- ordered Hf0.5Zr0.5O2 [P-4m2], -1.6% equibiaxial strain in (110): PBEsol mean atomic volume 10.7 A^3/atom
- face-centered cubic cobalt: TPSS mean density of states in a window of roughly ±0.2 eV centred on E_F 1.102 states/eV per atom, ⟨v_F⟩ 3.949 10⁵ m/s, spin polarisation in the vicinity of the Fermi level -73.17 %, maximum local spin moment 1.673 μ_B [measured: Co (cubic close-packed (fcc), nanocrystalline, Fm-3m): ordered moment = 1.8 μB (film, 21.6 nm, for Co, 300 K, SQUID magnetometry)]
- rutile titanium dioxide: PBEsol mean atomic volume 10.4 A^3/atom [measured: volume = 10.41 Å³/atom (diffraction)]
- NiCu [C2/m]: PBE calculated band gap E_g 0.00 eV
- Au2ZnHfS4 [I-42m]: WC mean atomic volume 22.1 A^3/atom
- antimony telluride, nanosheet, biaxial in-plane strain ε = -1%: PBE+D4 E(ε) − E(0) 1.650 meV/atom, average in-plane stress (tensile positive) -0.834 N/m
- umangite (Cu3Se2), -1% equibiaxial strain in (001): PBE+D4 mean density of states in a window of roughly ±0.2 eV centred on E_F 0.827 states/eV per atom
- orthorhombic Na2CrO4 [Cmcm]: r2SCAN (remark: doubtful) mean atomic volume 13.5 A^3/atom [measured: volume = 13.84 Å³/atom (diffraction)]